tetragonal Fe3Ni in P4/mmm, No. 123
functional: r2SCAN
volume: 11.6 Å3/atom

NaNbO3 in P-1
functional: r2SCAN
volume: 14.8 Å3/atom
experimental value: NaNbO3 (Pbcm): volume 11.92 Å³/atom (diffraction)

triclinic Cu5AuGe5BO18 in P1, No. 1
functional: r2SCAN+U
volume: 16.4 Å3/atom

Ag2ZnSiS4 in I-4
functional: r2SCAN
volume: 20.8 Å3/atom

monoclinic V6MoSe14 in Cm, No. 8
functional: r2SCAN+D4
volume: 20.6 Å3/atom

trigonal MgZn2N2 in P-3m1, No. 164
functional: HSE06
volume: 10.9 Å3/atom

CsBeScSe3 in Cmcm
functional: r2SCAN
volume: 26.9 Å3/atom

Lu8Ge3RuO20 in P1
functional: r2SCAN
volume: 13.4 Å3/atom

wurtzite MgSe in P63mc
functional: r2SCAN
volume: 26.3 Å3/atom

SbO2(OH) in P-1
functional: r2SCAN+D4
volume: 11.2 Å3/atom

trigonal Ba3P6O6N8 in P-3, No. 147
functional: r2SCAN+rVV10
volume: 12.9 Å3/atom
experimental value: volume 13.03 Å³/atom (297 K, diffraction)

ZnBeSe2 in Pm
functional: r2SCAN
volume: 19.9 Å3/atom

rhombohedral BaYPt4 in R-3m, No. 166
functional: r2SCAN
volume: 20.0 Å3/atom

monoclinic Pb15RhS32 in C2, No. 5
functional: HSE06
volume: 23.8 Å3/atom

orthorhombic CsCuTiTe3 in Cmcm, No. 63
functional: r2SCAN+rVV10
volume: 30.2 Å3/atom

CoMn4N4 in I4/mmm
functional: r2SCAN
volume: 9.5 Å3/atom

tetragonal Nb3Ni11TlSb2 in P4/mmm, No. 123
functional: r2SCAN
volume: 15.1 Å3/atom

CaNiGe3 in Pm-3n
functional: r2SCAN
volume: 17.5 Å3/atom

C15b MgCu4Sn
functional: r2SCAN
volume: 14.2 Å3/atom

orthorhombic LiCaAlN2 in Pmc2_1, No. 26
functional: r2SCAN
volume: 11.1 Å3/atom

hexagonal ZnTe in P6_3mc, No. 186
functional: r2SCAN+rVV10
volume: 28.2 Å3/atom
experimental value: ZnTe (F-43m): volume 28.08 Å³/atom (diffraction)

orthorhombic Sr3LaMnCrO8 in Amm2, No. 38
functional: r2SCAN+U
volume: 13.1 Å3/atom

tetragonal KRh2Sb2 in P4/nmm, No. 129
functional: r2SCAN+rVV10
volume: 22.1 Å3/atom

monoclinic CoNb4S4 in C2/m, No. 12
functional: r2SCAN
volume: 19.7 Å3/atom